Task: estimate the PBE result for AuCu3-type YIn3 (Pm-3m).
Answer: average volume per atom 25.2 Å^3/atom
In experiments on YIn3 (Pm-3m), the volume is 24.33 Å³/atom (diffraction).

Task: estimate the PBE result for body-centered cubic niobium metal.
Answer: average volume per atom 18.3 Å^3/atom
Experimentally, it has a volume of 18.56 Å³/atom (diffraction).

Q: What does AM05 give for cubic LiCNi$_3$ (Pm$\bar{3}$m) (remark: doubtful: it includes the strain energy of another functional's geometry)?
A: The E$_{form}$ is -0.02 eV per atom.

Q: What does PBE give for Sc2GaAl3N6 (Cm) (+1% biaxial strain in the (100) plane)?
A: The calculated band-gap energy is 1.28 eV.

Q: What does WC give for trigonal CdZnSe$_2$ (P3m1)?
A: The calculated band-gap energy is 0.61 eV.
As measured, CdZnSe2 (alloy, F-43m) has a band gap of 2.1 eV (experimental value quoted from Adachi's 2009 compilation).

Q: What does r2SCAN give for trigonal HfW$_2$MoN$_4$ (P$\bar{3}$m1) (-1.2% biaxial strain parallel to (11$\bar{2}$0))?
A: The average volume per atom is 10.3 Å^3/atom.

Task: estimate the PBE result for hexagonal NaLiS (P6$_3$/mmc).
Answer: bulk modulus K 32 GPa

Task: estimate the PBE result for alpha-tin (Fd$\bar{3}$m) (remark: doubtful).
Answer: density of electronic states g(E) within roughly 0.2 eV on either side of the Fermi level 0.086 states/eV per atom

Task: estimate the PBE+D3(BJ) result for tetragonal Na$_5$PF$_2$ (P4/mmm) (external pressure of 12 GPa) (remark: doubtful).
Answer: density of electronic states g(E) within roughly 0.2 eV on either side of the Fermi level 0.118 states/eV per atom

Task: estimate the GLLB-SC result for tetragonal BaPbTi$_2$O$_6$ (I4mm) (+1.6% biaxial strain parallel to (001)) (remark: doubtful).
Answer: conduction-band effective mass 0.90 mₑ

Task: estimate the r2SCAN result for monoclinic SnSiGe$_2$ (Cm) (ordered Cm structure with 44% unlike-atom pairs) (remark: doubtful: it includes the strain energy of another functional's geometry).
Answer: E$_{rel}$ (reference: Cm ordering, 61% unlike pairs) 19.78 meV per atom

Q: What does r2SCAN+D3(BJ) give for SiH (P-3m1) (-1% biaxial strain in the (0001) plane) (remark: doubtful)?
A: The lattice constant c is 4.989 Å.
When unstrained SiH (P-3m1) is measured, a = 3.83, c = 5.4 Å (diffraction).

Task: estimate the PBE result for TaNiAl2 (I4/mmm).
Answer: density of electronic states g(E) within roughly 0.2 eV on either side of the Fermi level 0.884 states/eV per atom and Fermi-surface average of v$_F$ 2.546 10⁵ m/s

Q: What does LDA give for Ba2ZrTiO6 (P4/mmm) (-4.5% biaxial strain in the (001) plane)?
A: The calculated band-gap energy is 1.78 eV.
In the lab, unstrained Ba2ZrTiO6 (alloy, Pm-3m) shows a band gap of 3.3 eV (diffuse reflectance).

Q: What does LDA give for a sheet of PbO (remark: doubtful)?
A: The average two-dimensional elastic modulus E$_{2D}$ is 80.39 N/m.

Task: estimate the PBEsol+D3(BJ) result for orthorhombic CsTlBrF$_2$ (Imm2).
Answer: calculated smallest direct gap 2.413 eV

Task: estimate the PBE result for tetragonal Sc$_2$Fe$_5$CoB$_2$ (P4/mbm).
Answer: average volume per atom 11.4 Å^3/atom

Task: estimate the LDA result for orthorhombic HfScW$_2$Mo$_2$ (Imm2).
Answer: average volume per atom 17.4 Å^3/atom

Q: What does vdW-DF-C09 give for orthorhombic Ge$_2$TeSe (Pmc2$_1$)?
A: The calculated band-gap energy is 0.40 eV.

Task: estimate the PBE result for hexagonal titanium (Ti) (P6/mmm).
Answer: average volume per atom 17.1 Å^3/atom
Experiment gives Ti (P63/mmc) a volume of 17.64 Å³/atom (diffraction).

Q: What does PBEsol give for orthorhombic RePtS$_2$Te$_2$ (Imm2)?
A: The density of electronic states g(E) within roughly 0.4 eV on either side of the Fermi level is 0.472 states/eV per atom.

Task: estimate the PET-OMat-S (machine-learned potential) result for hexagonal Ti$_6$GaSb (P$\bar{6}$m2) (external pressure of 2.5 GPa).
Answer: average volume per atom 16.8 Å^3/atom

Task: estimate the PBE result for orthorhombic LiPdCu (Imma) (in the LiAuCu lattice).
Answer: density of electronic states g(E) within roughly 0.2 eV on either side of the Fermi level 0.336 states/eV per atom

Q: What does r2SCAN+D3(BJ) give for Al8Te4Se3S (P3m1) (-3.6% biaxial strain in the (0001) plane)?
A: The unit-cell edge length a is 3.750 Å, the lattice constant c is 34.23 Å, the D$_{calc}$ is 3.965 g/cm^3, the mean NN distance is 2.499 Å, the minimum first-shell coordination distance d$_{min}$ of Te is 2.588 Å and the longest Te–neighbour distance in the first coordination sphere is 2.589 Å.

Task: estimate the PBE+D3 result for trigonal InGaSb$_2$ (P3m1) (uniaxial [11$\bar{2}$0] strain of +1%).
Answer: strain energy 0.650 meV per atom and σ$_{uniaxial}$ (tensile > 0) 0.629 GPa

Q: What does PBEsol give for orthorhombic Pb$_2$AsTaO$_6$ (Amm2)?
A: The conduction-band effective mass is 0.42 mₑ.

Q: What does PBEsol give for monoclinic Ni$_2$Cu$_3$ (C2/m) (+1% biaxial strain parallel to (001))?
A: The calculated band-gap energy is 0.00 eV.

Q: What does PBE give for monoclinic Bi$_4$PO$_4$Cl (C2/m) (-2% biaxial strain parallel to (001))?
A: The unit-cell edge length a is 12.36 Å, the length of lattice vector b is 3.807 Å, the lattice constant c is 8.259 Å, the D$_{calc}$ is 8.452 g/cm^3, the mean NN distance is 2.392 Å and the minimum first-shell coordination distance d$_{min}$ of Bi is 2.216 Å.

Task: estimate the PBE result for cubic TiZn$_2$ (Fd$\bar{3}$m) (initial space group R32) (remark: doubtful: it includes the strain energy of another functional's geometry).
Answer: E$_{form}$ -0.18 eV per atom

Task: estimate the PBEsol result for O6RuSnSr2 (C2/m, No. 12) ([010], [001] shear strain component = +3%).
Answer: mean NN distance 2.094 Å, minimum first-shell coordination distance d$_{min}$ of Sn 2.046 Å and longest Sn–neighbour distance in the first coordination sphere 2.086 Å

Q: What does PBEsol give for hexagonal NbMo$_2$N$_3$ (P$\bar{6}$m2) (-0.5% biaxial strain parallel to (10$\bar{1}$0))?
A: The average volume per atom is 10.0 Å^3/atom.

Q: What does PBE give for monoclinic Pt$_3$NiGe$_2$Si$_2$ (Pm)?
A: The minimum first-shell coordination distance d$_{min}$ of Ni is 2.428 Å and the longest Ni–neighbour distance in the first coordination sphere is 3.041 Å.